Li4Cl3Br in Cmmm, -3% uniaxial strain along [100] | vdW-DF2 | calculated band gap Eg: 5.5 eV
rock-salt AgCl in Fm-3m, -3% biaxial strain in the (110) plane | r2SCAN meta-GGA | calculated band gap Eg: 1.3 eV [experimental value: unstrained AgCl (Fm-3m): band gap = 3.33 eV]
NbVO5 in Cm, at 16 GPa | DFT (PBEsol) | calculated band gap Eg: 1.5 eV
Ca2Ge in Fm-3m | r2SCAN meta-GGA | calculated band gap Eg: 0.8 eV
MgCd2ZnO4 in P3m1, +2.4% biaxial strain in the (10-10) plane | HSE06 hybrid DFT (remark: doubtful: the step to a band edge, which was taken from another method's bands, may not hold here) | calculated band gap Eg: 1.4 eV
Li2TaNbO6 in R-3, +0.8% biaxial strain in the (0001) plane | HSE06@PBE | calculated band gap Eg: 4.8 eV
InGaS2 in P63mc | GW (G₀W₀@PBE) | calculated band gap Eg: 1.9 eV
InGaN2 in P4/mmm, at 20 GPa | DFT (PBEsol) | calculated band gap Eg: 0.0 eV [experimental value: In0.5Ga0.5N (alloy, wurtzite, P63mc): band gap = 1.75 eV (film, 295 K, optical absorption)]
ScTaO4 in P-4m2 | B3LYP | calculated band gap Eg: 4.4 eV
InGaSe2Te in R3m | PBE+rVV10L | calculated band gap Eg: 0.0 eV
Li7TaO6 in R3, +1% biaxial strain in the (0001) plane | HSE06@PBE | calculated band gap Eg: 6.3 eV
Ba2BiTaO6 in C2/m, -1% biaxial strain in the (100) plane | HSE06@PBE (remark: doubtful: the step to a band edge, which was taken from another method's bands, may not hold here) | calculated band gap Eg: 3.6 eV [experimental value: Ba2BiTaO6 (R-3): band gap = 3.2 eV (film, 40 nm, optical absorption)]
InGaSSe in Pm, +1.5% uniaxial strain along [100], other dimensions held | DFT-LDA | calculated band gap Eg: 0.3 eV
SbInSe2Te, nanosheet | DFT (PBEsol) (remark: doubtful: the gap is so narrow that the bands may be crossed or inverted) | calculated band gap Eg: 0.1 eV
Sr3V2O8 in R-3m | PBE0 | calculated band gap Eg: 6.0 eV [experimental value: optical gap = 3.85 eV (rhombohedral, fundamental absorption boundary, optical absorption)]
CdZnSSe in P3m1 | rSCAN | calculated band gap Eg: 1.5 eV [experimental value: Cd0.5Zn0.5S0.5Se0.5 (wurtzite, P63mc): band gap = 2.45 eV (film, 300 K, optical transmission)]
TaAsCl in P-6m2, P-6m2 order with 33% unlike pairs | DFT-LDA | calculated band gap Eg: 0.0 eV
SrPbTi2O6 in P4/mmm | DFT (PBE) | calculated band gap Eg: 1.9 eV [experimental value: Pb0.5Sr0.5TiO3 (alloy): optical gap = 3.55 eV (film)]
Au3Ag3In2 in P-6m2 | DFT (PBEsol) | calculated band gap Eg: 0.0 eV
BaCo2Bi2O in P4/mmm, -2.25% biaxial strain in the (001) plane | DFT (PBE) | calculated band gap Eg: 0.0 eV
HfSnSe4 in P-3m1, at 1.5 GPa | GW (G₀W₀@PBE) | calculated band gap Eg: 0.6 eV
MnSe in R-3m, on the lattice of MnS | WC+U | calculated band gap Eg: 1.4 eV [experimental value: unstrained MnSe (NaCl type, Fm-3m): band gap = 2.5 eV]
La3Tl in Pm-3m, +1.5% biaxial strain in the (001) plane | r2SCAN+D3(BJ) | calculated band gap Eg: 0.0 eV [experimental value: unstrained La3Tl (L1_2, AuCu3 type, Pm-3m): band gap = 0 eV (a metal, no gap)]
PbTiO3 in Amm2, on the lattice of BaTiO3 | GW (G₀W₀@LDA) | calculated band gap Eg: 3.6 eV
K2NaCl3 in I4/mmm, -2% biaxial strain in the (001) plane | r2SCAN meta-GGA | calculated band gap Eg: 5.7 eV
MgCd4O5 in P63mc, +2.4% shear strain between [11-20] and [0001] | DFT (PBEsol) | calculated band gap Eg: 0.0 eV
SnGa4Se7 in Pc, -0.5% uniaxial strain along [001] | HSE06@PBE | calculated band gap Eg: 2.5 eV [experimental value: unstrained SnGa4Se7 (Pc): band gap = 2.55 eV]
FeMn3 in Pm-3m | DFT (PBE) (remark: doubtful) | calculated band gap Eg: 0.0 eV
GaAlN2 in P3m1, +1% uniaxial strain along [0001] | DFT-LDA | calculated band gap Eg: 3.0 eV
TaCuAl in Amm2 | r2SCAN meta-GGA | calculated band gap Eg: 0.0 eV
YScAlN3 in Amm2, at 4 GPa | PBE0 | calculated band gap Eg: 2.2 eV
wurtzite CuCl in P63mc, -3% uniaxial strain along [11-20] | GFN1-xTB (tight binding) | calculated band gap Eg: 1.8 eV [experimental value: unstrained CuCl (F-43m): band gap = 3.4 eV (direct)]